| Crystal | Space group | System | Method | Remark | Result | experimental value |
|---|---|---|---|---|---|---|
| PbI2 | - | sheet | SCAN | - | ionization potential (IP) 6.57 eV | - |
| Cd₂HgTe₃ | Imm2 | - | Stillinger-Weber (force field) | - | cell volume per atom 33.9 A^3/atom | - |
| Mg2SnGeN4 | Pc | +2% uniaxial strain along [001], other dimensions held | DFT-PBE | - | hole effective mass mh* harmonically averaged over directions 0.508 m_e | - |
| NiSi | Pmmn | -0.75% uniaxial strain along [100] | DFT-r2SCAN | - | cell volume per atom 11.3 A^3/atom | unstrained NiSi (Pnma): volume = 12.15 Å³/atom (diffraction) |
| Pb3S2Se | I4/mmm | +2.4% biaxial strain in the (001) plane, other dimensions held | DFT-PBE | without LO-TO splitting | maximum zone-center phonon frequency (no LO-TO splitting) 183 cm⁻¹ | - |
| CdSnO₂ | P4/nmm | - | HSE06@PBE | - | calculated direct gap Eg,dir 1.828 eV | - |
| Na₂H₂OSe | Pm | at 12 GPa | DFT (LDA) | - | cell volume per atom 11.1 A^3/atom | - |
| La₃ScO₆ | Pm | - | DFT-r2SCAN | - | mean Sc-site bond distance (CN = 4) 2.028 Å | - |
| MnCoAlSi | F-43m | - | PET-OMat-S (machine-learned potential) | - | E_f -0.45 eV/atom | - |
| V2Al | P42/mnm | -2.4% biaxial strain in the (001) plane | DFT-r2SCAN | - | cell volume per atom 13.4 A^3/atom | - |
| Sr₃AsSb | Pm3̄m | at 1.5 GPa | revTPSS | - | hole effective mass mh* harmonically averaged over directions 0.108 m_e | - |
| Ru₃Sb | Pm3̄m | - | DFT-r2SCAN | - | Poisson's ratio νH in the Hill approximation 0.373; speed of sound (longitudinal, polycrystalline) 5.442 km s⁻¹; speed of sound (shear waves, polycrystal) 2.449 km s⁻¹; Debye temperature ΘD from the average sound velocity 332.8 K | - |
| Si3GeSn2 | Imm2 | - | MACE-MPA-0 (machine-learned potential) | - | Debye temperature ΘD from the average sound velocity 256.0 K | - |
| GeC₃ | Pmm2 | on the lattice of SiC3 | PBE+D3(BJ) | - | calculated E_gap 0.53 eV | - |
| PbSiP2 | P3m1 | - | PBE+D3(BJ) | doubtful: the cell is unstable against strain in DFT | C11 103.3 GPa; C12 29.38 GPa; C13 5.39 GPa; C33 41.89 GPa; C44 -8.84 GPa | - |
| GaAlAsSb | P3m1 | - | PW91 | doubtful: it includes the strain energy of another functional's geometry | E_f -0.28 eV/atom | - |
| WSiC₂ | Pm | +1% uniaxial strain along [010] | DFT-PBE | - | maximum distance from Si to its first-shell neighbors 1.987 Å; average transverse strain -0.275 % | - |
| InPb₂VO₆ | Amm2 | on the lattice of ScPb2VO6 | LAK | - | calculated direct gap Eg,dir 2.671 eV | - |
| Zn₃Pt₃Si₂ | Pmmm | - | MACE-MPA-0 (machine-learned potential) | - | cell volume per atom 14.3 A^3/atom | - |
| TaTiS₂Se₂ | C2/m | +0.75% biaxial strain in the (100) plane | PBE+D3(BJ) | - | a-axis lattice constant 13.10 Å; unit-cell edge length b 3.425 Å; unit-cell parameter c 5.940 Å; ρ_calc 6.266 g/cm3; mean NN distance 2.482 Å; min. Ta–1NN distance 2.467 Å | - |
| NbBPb₂ | R3m | - | PET-OMat-S (machine-learned potential) | doubtful: it relaxed to a cell whose proportions differ from the given one's by over 8% | bulk modulus 22 GPa | - |
| BaInAlO₄ | R3m | - | DFT-PBEsol | - | E_f -2.21 eV/atom | - |
| Ba₂RuNbO₆ | P4/mmm | +3% uniaxial strain along [110] | DFT-r2SCAN | - | average transverse strain -0.757 % | - |
| delafossite CuInO₂ | R3̄m | +2.25% biaxial strain in the (0001) plane, other dimensions held | PBE0 | - | calculated direct gap Eg,dir 2.944 eV | - |